Q: What does HSE give for Cs<sub>2</sub>ZrF<sub>6</sub> (No. 164)?
A: The calculated min. direct gap is 9.22 eV.

Task: estimate the r²SCAN result for NaHF<sub>2</sub> (No. 140).
Answer: mean atomic volume 9.5 A^3/atom
As measured, NaHF2 (R-3m) has a volume of 11.98 Å³/atom (diffraction).

Q: What does r²SCAN give for LiTaN<sub>2</sub> (No. 141)?
A: The theoretical density is 8.92 g/cm³ and the cohesion energy is 6.05 eV per atom.

Task: estimate the GGA-PBE result for LuRhAl<sub>5</sub> (No. 123).
Answer: E<sub>form</sub> -0.60 eV per atom

Q: What does r²SCAN give for LiPd<sub>2</sub>Be (No. 225)?
A: The intrinsic resistivity at 300 K is 4.4 μΩ-cm.

Task: estimate the r²SCAN+rVV10 result for MgZr<sub>2</sub>CF<sub>4</sub> (No. 166).
Answer: theoretical density 5.06 g/cm³, energy relative to competing phases 64 meV per atom, cohesion energy 6.08 eV per atom and DOS(E<sub>F</sub>) 0.16 per eV per atom

Q: What does r²SCAN+rVV10 give for KAg<sub>5</sub>Se (No. 129)?
A: The max. eigenvalue of the ω<sub>p</sub> tensor is 4.52 eV and the ħω_p,max − ħω_p,min is 3.81 eV.

Task: estimate the r²SCAN+rVV10 result for NaAlTe<sub>2</sub> (No. 15).
Answer: mean atomic volume 29.9 A^3/atom

Q: What does anisotropic Eliashberg theory in PBEsol give for Zr<sub>4</sub>Ga<sub>3</sub>Ge (No. 25)?
A: The superconducting transition temperature from anisotropic Eliashberg theory is 0.0 K.

Task: estimate the r²SCAN result for RbAg2HS2 (I4mm).
Answer: calculated Kane energy at the minimum direct band gap 2.00 eV and calculated blueshift of the optical absorption onset from the electronic band gap 0.22 eV

Q: What does r²SCAN+rVV10 give for HeAs<sub>2</sub>Se<sub>3</sub> (No. 31)?
A: The mean atomic volume is 25.6 A^3/atom.

Task: estimate the r²SCAN+D4 result for Li3YBi2S6 (P-3m1).
Answer: magnetic moment per atom 0.00 μB per atom

Task: estimate the GGA-PBEsol result for BaCaHg (No. 107) (wavelength: 532, thickness: 10).
Answer: chroma 5, flat-surface solar absorptance 37 %, T<sub>vis</sub> (daylight, 10 nm thick film) 41 %, hyperbolic bandwidth 0.00 eV and polarised reflectance contrast ΔR at 532 nm 6 points

Q: What does HSE give for Tl3TaSe4 (I-43m)?
A: The calculated min. direct gap is 2.78 eV.

Q: What does r²SCAN with independent particles and HSE06's gap, at long wavelengths give for cassiterite (SnO<sub>2</sub>) (gap: HSE06, wavelength: 589, thickness: 500)?
A: The static refractive index in the independent-particle approximation is 1.94 and the static birefringence Δn (IPA) is 0.079.
In experiments on it, the refractive index is 1.997 (at 589 nm) and the size of the birefringence is 0.098 (cassiterite, at 589 nm).

Q: What does HSE give for K<sub>3</sub>AgO (No. 221)?
A: The calculated min. direct gap is 1.49 eV.

Task: estimate the r²SCAN result for Ni<sub>2</sub>RhH<sub>3</sub> (No. 139).
Answer: theoretical density 8.91 g/cm³, cohesion energy 3.60 eV per atom and DOS(E<sub>F</sub>) 0.63 per eV per atom

Q: What does r²SCAN+rVV10 give for SrGaH<sub>5</sub> (No. 62)?
A: The E<sub>form</sub> is -0.31 eV per atom.

Q: What does r²SCAN, for the best-conducting or the mean polarisation give for LiIn2Sb (P4/mmm)?
A: The lowest plasmon energy for the electric field along the most conductive direction or averaged over directions is 12.22 eV.

Task: estimate the r²SCAN with independent particles and HSE06's gap, at long wavelengths result for antifluorite Li<sub>2</sub>S (No. 225) (gap: HSE06, wavelength: 589, thickness: 500).
Answer: static refractive index in the independent-particle approximation 1.94 and static birefringence Δn (IPA) 0.000

Q: What does r²SCAN give for KMg<sub>2</sub>Zn<sub>2</sub>P<sub>3</sub> (No. 166)?
A: The static dielectric constant ε<sub>0</sub> is 83.9.

Task: estimate the PBEsol, Reuss's bound at 300 K result for MgPd<sub>6</sub>BBi (No. 131).
Answer: PBEsol Reuss bulk modulus K<sub>R</sub> at 300 K 145.8 GPa

Q: What does r²SCAN+rVV10 give for KMn<sub>2</sub>PSe (No. 63)?
A: The theoretical density is 3.81 g/cm³ and the cohesion energy is 3.73 eV per atom.

Q: What does GGA-PBEsol give for CaGa<sub>2</sub> (No. 194)?
A: The λ × mean-squared phonon energy is 44 meV² and the electron-phonon-coupling-weighted log-average phonon energy is 16.0 meV.